Simulation summary

Cs2TiCl6 (space group Fm-3m) by hybrid DFT (HSE06) => calculated energy gap 3.57 eV; vs observed: Cs2TiCl6 (Fm-3m): optical gap = 2.54 eV (film, optical absorption onset)
Ca3Sc2Ti3O12 (space group P1) by hybrid DFT (HSE06) => calculated energy gap 4.31 eV
PdTiTe$_2$ (space group Pmn2$_1$, #31) by DFT (PBEsol) => calculated energy gap 0.06 eV
B2 rubidium hydride by DD-RSH-CAM with spin-orbit coupling => calculated energy gap 4.80 eV; vs observed: RbH (Fm-3m): band gap = 4.91 eV (powder, optical transmission)
CuAu-ordered InGaP$_2$ by an optimally tuned hybrid with spin-orbit coupling => calculated energy gap 1.79 eV; vs observed: Ga0.5In0.5P (alloy, F-43m): band gap = 1.98 eV
Na2ThP2 (space group P-3m1) by hybrid DFT (HSE06) => calculated energy gap 1.97 eV
BaPb$_3$S$_4$ (space group I4/mmm, #139) by hybrid DFT (HSE06) => calculated energy gap 1.38 eV
RbTl$_2$GaF$_6$ (space group Fm$\bar{3}$m, #225) by hybrid DFT (HSE06) => calculated energy gap 5.97 eV
LiAlW$_2$O$_8$ (space group P$\bar{4}$m2, #115) by evGW0 => calculated energy gap 7.08 eV
LaAgF$_4$ (space group P2$_1$/m, #11) by hybrid DFT (HSE06) => calculated energy gap 4.73 eV
Tl$_2$Si$_2$O$_7$ (space group C2/m, #12) by hybrid DFT (HSE06) => calculated energy gap 2.60 eV
FeOCl-type zirconium nitride bromide by hybrid DFT (HSE06) => calculated energy gap 2.88 eV
Li$_3$Ca$_4$OsN$_4$ (space group Cmmm, #65) by DFT (PBEsol) => calculated energy gap 0.00 eV
HgZrO3 (space group C2/m) by r2SCAN+D4 => calculated energy gap 2.75 eV
BiI$_2$Cl (space group Immm, #71) by hybrid DFT (HSE06) => calculated energy gap 2.13 eV
LuYBr$_3$Cl$_3$ (space group R3, #146) by hybrid DFT (HSE06) => calculated energy gap 5.46 eV